Simulation summary

compound	symmetry	system	lab value	theory	bulk modulus [GPa]
tetragonal CsPbCl₂Br	P4/mmm, No. 123	-	-	PBEsol	24
Sr2MnTeO6	C2/m	-	-	PET-OMat-S (machine-learned potential)	119
rock-salt SnSe	Fm-3m, No. 225	-	SnSe (Pnma): bulk modulus 31 GPa (isothermal)	rev-vdW-DF2	52
hexagonal GeSi₂C₃	P6₃mc, No. 186	-	-	PBEsol	210
cubic VC	Fm-3m, No. 225	in the TaC lattice	-	PBE	105
hexagonal-diamond Ge	P6₃/mmc, No. 194	-	Ge (phase not stated): bulk modulus 76.2 GPa (single crystal, 173 K, from single-crystal stiffnesses)	PET-MAD-S 1.6 (machine-learned potential)	60
rhombohedral Cd₂STe	R-3m, No. 166	-	-	PET-OMAD-S (machine-learned potential)	64
cubic HfCoSi	F-43m, No. 216	in the VCoSi lattice	-	PBEsol	339